Computed values

* D03 TaW3, (110) surface plane, film thickness 4.5 Å: PBE (remark: doubtful) average DOS within approximately ±0.2 eV of the Fermi level 0.914 states/eV per atom
* cubic Ag in Fm-3m, #225, substitutional cadmium impurity, substituted fraction x = 1/27: r²SCAN (remark: doubtful) average DOS within approximately ±0.4 eV of the Fermi level 0.258 states/eV per atom
* monoclinic S5Te3V2W2 in Cm, #8, neutral sulfur vacancy (site 2 of 5), 24 atoms per supercell: PBEsol average DOS within approximately ±0.4 eV of the Fermi level 0.519 states/eV per atom, spin polarization near EF -2.82 %, total spin moment ms of the cell 1.461 μ_B, largest local magnetic moment (spin contribution) 0.656 μ_B
* monoclinic Ge2Si6VW3 in C2/m, #12, (100) surface plane, film thickness 7.9 Å: PBE average DOS within approximately ±0.2 eV of the Fermi level 0.627 states/eV per atom
* monoclinic P2W in C2/m, #12, (100) surface plane, film thickness 14.8 Å: PBEsol average nearest-neighbor distance 2.399 Å, vertical distance between the film's topmost and bottommost nuclei 13.10 Å, smallest interatomic separation 2.204 Å
* Th2Zn in I4/mcm, Cd substituting for Zn, 12.5% Cd: PBEsol average DOS within approximately ±0.4 eV of the Fermi level 1.127 states/eV per atom
* cubic ClCs in Pm-3m, #221, bromine atom occupying a chlorine lattice site, substituted fraction x = 1/16: PBE+D3 (remark: doubtful: it includes the strain energy of another functional's geometry) substitutional energy 0.2 eV
* rhombohedral BiS3Sb in R3m, #160, nanosheet, thickness of 2 layers: PBE+D3(BJ) average nearest-neighbor distance 2.734 Å, distance between the outermost atomic planes 15.71 Å, average layer-to-layer distance 9.143 Å
* cubic InN in F-43m, #216, (110) surface plane, film thickness 7.1 Å: PBEsol average nearest-neighbor distance 2.104 Å, vertical distance between the film's topmost and bottommost nuclei 5.402 Å, smallest interatomic separation 2.063 Å
* MoS2SeTeW, nanosheet: HSE06@PBE (remark: doubtful) electron affinity (EA) 4.1 eV
* tetragonal HfO4Zr in I41/a, #88, (110) surface plane, film thickness 3.6 Å: HSE06@PBE theoretical direct gap Eg,dir 5.639 eV
* GeSiC2 in P-6m2, Ga substituting for Ge, 1 in 9: LDA (remark: doubtful: it includes the strain energy of another functional's geometry) substitutional energy 1.2 eV
* orthorhombic HfO8Zr3 in Immm, #71: PBE theoretical largest eigenvalue gap in the neighborhood of the Fermi level 3.624 eV, theoretical energy gap between occupied and unoccupied states 3.624 eV
* trigonal C4Si3Sn in P3m1, #156, neutral tin vacancy, 32-atom supercell, -1.5% in-plane biaxial strain, (0001)-oriented in the ordered crystal's frame: PBE+D3 (remark: doubtful: the moment doesn't fit the electron count, so bands are partly filled on this k-mesh) total spin moment ms of the cell 1.055 μ_B, largest local magnetic moment (spin contribution) 0.716 μ_B
* fluorite CdF2 in Fm-3m, (111) surface, 9.3 Å film: HSE06@PBE ionization energy 9.9 eV; vs lab value: CdF2 (Fm-3m): ionisation energy 11.7 eV (photoemission threshold, UPS)
* rock-salt HfN, (001) surface plane, film thickness 11.3 Å: PBE γ_surf 1.5 J/m²
* rhombohedral Ge4Si3Sn in R3m, #160, indium atom occupying a tin lattice site, substituted fraction x = 1/4: PBE average DOS within approximately ±0.4 eV of the Fermi level 0.082 states/eV per atom
* monoclinic In6SSe5 in Cm, #8, nanosheet, thickness of 2 layers: r2SCAN+D3(BJ) effective mass of electrons 0.18 m₀
* orthorhombic O5Ta2 in Cmmm, #65: HSEsol theoretical largest eigenvalue gap in the neighborhood of the Fermi level 3.514 eV, theoretical energy gap between occupied and unoccupied states 3.514 eV; vs lab value: O5Ta2 (phase not stated): band gap 3.9 eV
* ScInN2 in P3m1, (11-20) surface, 5.3 Å film: r2SCAN+D3(BJ)-ATM electron affinity (EA) 3.4 eV
* monoclinic HfO8Sn3 in C2/m, #12: PBEsol average nearest-neighbor distance around Sn (CN = 6) 2.070 Å
* monoclinic Bi2Sb2Se3Te3 in Cm, #8: PBE unit-cell parameter a 21.27 Å, unit cell dimension b 4.258 Å, c-axis lattice parameter 7.371 Å, calculated density 6.418 g/cc, average nearest-neighbor distance 2.935 Å, ∠(a, c) of the conventional cell 96.78 °
* trigonal CdMgS2 in P3m1, #156, (11-20) surface plane, film thickness 8.1 Å: r²SCAN average nearest-neighbor distance 2.421 Å, vertical distance between the film's topmost and bottommost nuclei 6.601 Å, smallest interatomic separation 2.370 Å
* monoclinic Fe3Ni2 in C2/m, #12, (110) surface plane, film thickness 11.2 Å: PBEsol average nearest-neighbor distance 2.387 Å, vertical distance between the film's topmost and bottommost nuclei 9.593 Å, smallest interatomic separation 2.358 Å
* rhombohedral MgSe2Zn in R3m, #160, (11-20) surface plane, film thickness 10.2 Å: PBEsol+D3(BJ) theoretical direct gap Eg,dir 2.132 eV
* orthorhombic AsB in Fmm2, #42, nanosheet, 1L nanosheet: rVV10 theoretical band gap 0.8 eV; vs lab value: bulk AsB (zincblende, F-43m): band gap 1.83 eV (single crystal, UV-Vis transmission)
* PbCdTe2 in Pmn21: PET-OMAD-S (machine-learned potential) (remark: doubtful: it relaxed to a cell whose proportions differ from the given one's by over 8%) mean atomic volume 31 Å^3/atom
* tetragonal BiCuOSe in P4/nmm, #129, antimony atom occupying a selenium lattice site, substituted fraction x = 1/8: LDA theoretical energy gap between occupied and unoccupied states 0.000 eV
* orthorhombic SiSn in Pmma, #51, (001) surface plane, H-terminated 18.1 Å slab: HSE06 theoretical direct gap Eg,dir 0.616 eV
* monoclinic MoO4W in Cm, #8: PET-OMAD-S+D3(BJ) (machine-learned potential) lowest optical-branch frequency at the BZ center (negative for an imaginary mode) 191.0 cm-1
* cubic CoNbPb in F-43m, #216: PBEsol unit-cell parameter a 5.976 Å, calculated density 11.18 g/cc, average nearest-neighbor distance 2.588 Å, smallest interatomic separation 2.588 Å
* hexagonal EuGe2 in P6/mmm, #191: PBE mean atomic volume 24 Å^3/atom